Calculated properties

With HSE, we obtain for BSe₈Ta₄ [R3m] a calculated VBM–CBM gap of 0.19 eV.

Calculations on C₂ReSc [R3m] with r²SCAN yield a calculated VBM–CBM gap of 0.00 eV.

With r²SCAN, we obtain for BeCa₅Mn₁₁P₁₂Zn [P1] a calculated VBM–CBM gap of 0.68 eV.

Calculations on SScSiY [Cmcm] with r²SCAN yield a calculated VBM–CBM gap of 0.00 eV.

Calculations on Li₄₇NO₂₃Tc [Pm] with r²SCAN yield a calculated VBM–CBM gap of 1.67 eV.

As measured, BaN2Si (Cmce) has an optical gap of 4.1 eV (roughly, at an unstated temperature). Calculations on BaN₂Si [Cmce] with HSE yield a calculated VBM–CBM gap of 4.12 eV.

Calculations on As₄Hf₂O₁₃ [P2₁] with HSE yield a calculated VBM–CBM gap of 4.54 eV.

In the lab, RuSb2 (Pnnm) shows a band gap of 0.29 eV (marcasite, single crystal, electrical resistivity). Calculations on marcasite-type RuSb2 [Pnnm] with HSE yield a calculated VBM–CBM gap of 0.49 eV.

Calculations on Hf₂₂MgN₁₆O₂₄U [Pm] with r2SCANh yield a calculated VBM–CBM gap of 3.08 eV.

With HSE, we obtain for CsN₈Sr₄ [Fmmm] a calculated VBM–CBM gap of 0.00 eV.

Calculations on F₆SnSr [P4₂/m] with HSE yield a calculated VBM–CBM gap of 7.43 eV.

With HSE, we obtain for NiSb23O33(OH)3·H2O [P1] a calculated VBM–CBM gap of 3.10 eV.

In experiments on NSbSr3 (Pm-3m), the optical gap is 1.15 eV (at an unstated temperature, by diffuse reflectance, on a powder). With HSE, we obtain for cubic antiperovskite NSbSr₃ a calculated VBM–CBM gap of 0.95 eV.

Calculations on Ca₇Cu₁₆NiO₃₂ [P2] with HSEsol yield a calculated VBM–CBM gap of 2.20 eV.

With r²SCAN, we obtain for Cu₂O₅Re [P1̄] a calculated VBM–CBM gap of 0.00 eV.

With r²SCAN, we obtain for Si(CN2)2 [P-4n2] a calculated VBM–CBM gap of 4.92 eV.

With r2SCANh, we obtain for As₂₇Ga₂₆La [F4̄3m] a calculated VBM–CBM gap of 1.36 eV.

With HSE, we obtain for CuLiO₂₈Rb₂Ta₈Y₄ [C2] a calculated VBM–CBM gap of 3.26 eV.

Experimentally, BiLiO3 (Pccn) has an optical gap of 1.7 eV (diffuse reflectance). With HSE, we obtain for BiLiO₃ [Pnna] a calculated VBM–CBM gap of 2.45 eV.

With HSE, we obtain for Ba₄Lu₆O₁₃ [Iba2] a calculated VBM–CBM gap of 3.79 eV.

Calculations on AsCa₂I₂Rb [P3̄m1] with HSE yield a calculated VBM–CBM gap of 2.37 eV.

With r²SCAN, we obtain for TaTiW₂ [Fm3̄m] a calculated VBM–CBM gap of 0.00 eV.

Calculations on Cs3Ta2As4O12Cl [R-3m] with HSE yield a calculated VBM–CBM gap of 4.40 eV.

With HSE, we obtain for CaMgO₆Si₂ diopside a calculated VBM–CBM gap of 7.03 eV.